Simulation summary

In2GaP3 [I-4m2], (100) facet, t_film = 4.1 Å
functional: PBE+D3(BJ)
calculated band gap E_g: 1.5 eV

Te [Pm-3m], (001) surface, 16.0 Å film
functional: LDA
calculated band gap E_g: 0.0 eV
experiment: bulk Te (P3121): band gap 0.33 eV

ScBiAlGaO6 [R3]
functional: GW (G₀W₀@PBE)
calculated band gap E_g: 4.3 eV

GeSi2O6 [C222]
functional: PBEsol
calculated band gap E_g: 4.4 eV